Experiment gives unstrained Ca5B3O9F (Cm) a volume of 12.59 Å³/atom (diffraction).
Q: What does MACE-MPA-0 (machine-learned potential) give for Ca5B3O9F (Cm) (uniaxial [010] strain of -0.75%)?
A: The volume is 12.9 Å³ per atom.

Q: What does optB88-vdW give for InAl4PAs4 (Imm2)?
A: The volume is 24.1 Å³ per atom.

Task: estimate the PET-MAD-S 1.6 (machine-learned potential) result for Ga4AlP2N2Sb (Imm2).
Answer: volume 17.3 Å³ per atom

Q: What does PET-OMAD-S (machine-learned potential) give for BeZn2S3 (Imm2) (at 6 GPa)?
A: The volume is 16.3 Å³ per atom.

Q: What does r²SCAN give for CuGeAsTe (R3m)?
A: The volume is 24.5 Å³ per atom.

Q: What does PET-MAD-S 1.6 (machine-learned potential) give for Mg2Sc2Cu3 intermetallic (R-3m)?
A: The volume is 17.9 Å³ per atom.

Task: estimate the HSE06 result for Sr3Ca3CoCu2Al3 (Cm) (under an applied pressure of 2 GPa).
Answer: volume 29.0 Å³ per atom

Task: estimate the PET-OMAD-S (machine-learned potential) result for ordered Sn0.4Si0.6 (Imm2).
Answer: volume 25.3 Å³ per atom

Task: estimate the r²SCAN result for the niobium molybdenum silicide NbMo4Si (Amm2) (uniaxial [001] strain of +1%).
Answer: volume 15.5 Å³ per atom

Q: What does SOGGA give for the titanium vanadium nitride TiVN (P4/nmm)?
A: The volume is 10.7 Å³ per atom.

Q: What does r²SCAN give for the yttrium vanadium nitride YVN2 (P63/mmc)?
A: The volume is 11.1 Å³ per atom.

Task: estimate the LDA result for ZnRh3 intermetallic (I4/mmm).
Answer: volume 13.1 Å³ per atom

Task: estimate the PET-OMAD-S (machine-learned potential) result for BaCa4Cd (P4/mmm).
Answer: volume 38.4 Å³ per atom

Q: What does PET-OMat-S (machine-learned potential) give for Sc4Au3In intermetallic (R-3m) ((10-10)-plane biaxial strain: +2%)?
A: The volume is 20.9 Å³ per atom.

Task: estimate the HSE12 result for NiPt2Au9 intermetallic (C2/m) ((001)-plane biaxial strain: +3%).
Answer: volume 16.9 Å³ per atom

Task: estimate the PET-OMat-S (machine-learned potential) result for Cd3Sc3As3SeS2 (Cm).
Answer: volume 28.1 Å³ per atom